Calculations on WSn<sub>3</sub>S<sub>6</sub>Te<sub>2</sub> [P3m1] (at the lattice parameters of WMo<sub>3</sub>S<sub>6</sub>Te<sub>2</sub>) with r²SCAN+rVV10 yield a lowest optical phonon at the zone centre (negative if imaginary) of 17.96 cm⁻¹.
Calculations on CSi<sub>3</sub> [P3m1] with WC yield a density of states within about 0.4 eV of the Fermi level of 0.199 states/eV per atom.
With HSE06+D3, we obtain for TiW2O8 [P-3m1] (remark: without LO-TO splitting) a highest zone-center phonon frequency of 1087 cm⁻¹.
Calculations on orthorhombic SiSe2 [Ibam] with rev-vdW-DF2 yield a volume of 27.7 Å³ per atom. As measured, it has a volume of 28.25 Å³/atom (diffraction).
With optB86b-vdW, we obtain for TiSi2-type TiGe<sub>2</sub> (under biaxial strain of -1% in the (001) plane) a volume of 15.9 Å³ per atom. Measurements on unstrained TiGe2 (Fddd) find a volume of 15.97 Å³/atom (diffraction).
With r2SCAN, we obtain for ZnCd<sub>3</sub>Te<sub>3</sub>S [Cm] a lowest optical phonon at the zone centre (negative if imaginary) of 42.32 cm⁻¹.
Calculations on NiRh<sub>5</sub> [P-6m2] with PBEsol yield a transverse speed of sound in a polycrystal of 3.020 km/s and an elastic Debye temperature of 427.1 K.
Calculations on ZrTiGe2Sb2 [P4mm] with HSE06 yield a density of states within about 0.2 eV of the Fermi level of 0.319 states/eV per atom.
With PBE0, we obtain for Mg<sub>2</sub>SSe [I-42d] (under biaxial strain of -3% in the (001) plane) a theoretical smallest direct gap of 4.721 eV.
Calculations on Ba<sub>2</sub>SnGe [Amm2] (under biaxial strain of +2.25% in the (001) plane) with r²SCAN+SOC yield a density of states within about 0.2 eV of the Fermi level of 0.266 states/eV per atom and a mean Fermi velocity of 3.328 10⁵ m/s.
Calculations on Heusler TiCu<sub>2</sub>Al (uniaxial strain ε = +3% along [110]) with AM05 yield a volume of 13.4 Å³ per atom. In experiments on unstrained TiCu2Al (Fm-3m), the volume is 13.66 Å³/atom (diffraction).
With r2SCAN, we obtain for BaSrScNbO<sub>6</sub> [Cm] (under biaxial strain of -0.5% in the (001) plane) a theoretical smallest direct gap of 3.400 eV.
With r2SCAN, we obtain for W2Co [I4/mcm] a density of states within about 0.2 eV of the Fermi level of 0.804 states/eV per atom.
With PET-OMat-S (machine-learned potential), we obtain for ZnInGaSnN4 [Pm] a formation energy of -0.07 eV per atom.
Calculations on BaPb2V6O18 [C2] (+1.5% shear strain between [001] and [010]) with HISS yield a theoretical band gap of 4.67 eV.
With LDA, we obtain for RbO<sub>2</sub>Cl [Cmcm] (under biaxial strain of +1% in the (001) plane) an energy relative to the unstrained cell of 0.341 meV/atom and a mean in-plane stress, positive in tension of 0.464 GPa.